Na4SnSe4 (P-421c): theory against experiment

### Lattice constant a
| source | value | notes |
|---|---|---|
| PBEsol | 8.128 Å | calculated |
| r2SCAN | 8.16 Å | calculated |
| measured | 8.167 Å | single crystal, 296 K, single-crystal X-ray diffraction |

### Lattice constant c
| source | value | notes |
|---|---|---|
| PBEsol | 7.252 Å | calculated |
| r2SCAN | 7.282 Å | calculated |
| measured | 7.266 Å | single crystal, 296 K, single-crystal X-ray diffraction |